At the LAK level, TiFe (space group Pm-3m) shows a net magnetization of 0.4 μB per atom.

At the rVV10 level, RbFeMo2O8 (space group P-3m1) (remark: in its own antiferromagnetic order) shows a net magnetization of 0.0 μB per atom.

According to PBE+D3, tetragonal GdRh₂Si₂ (space group #139) (remark: in its own antiferromagnetic order) has a net magnetization of 0.0 μB per atom.

According to RPBE, chromium aluminum carbide MAX phase (space group #194) (remark: in its own antiferromagnetic order) has a net magnetization of 0.0 μB per atom.

At the vdW-DF2 level, PbTaSe2 (space group P-6m2) shows a net magnetization of 0.0 μB per atom.

According to HSEsol, NiCr2O4 (space group Fd-3m) (remark: in its own antiferromagnetic order) has a net magnetization of 0.0 μB per atom. As measured, it has a saturation moment per atom of 0.0471 μB (spinel).

At the rev-vdW-DF2 level, cubic Laves phase cerium dialuminide shows a net magnetization of 0.3 μB per atom.

According to revPBE, kagome Fe3Sn2 (space group R-3m) has a net magnetization of 1.3 μB per atom. As measured, it has a net moment of 1.18 μB/atom (roughly, at 5 K).

At the r2SCANh level, MnWO4 (space group P2/c) (remark: in its own antiferromagnetic order) shows a net magnetization of 0.0 μB per atom.

At the LAK level, cubic Co₂TiGa (space group #225) (remark: in its own antiferromagnetic order) shows a net magnetization of 0.0 μB per atom. As measured, it has a saturation moment per atom of 0.188 μB (at 4.2 or 5 K).

At the GGA-PBE level, orthorhombic gadolinium aluminate (remark: in its own antiferromagnetic order) shows a net magnetization of 0.0 μB per atom.

At the vdW-DF3-opt2 level, mcconnellite (cuprous chromite) (remark: in its own antiferromagnetic order) shows a net magnetization of 0.0 μB per atom.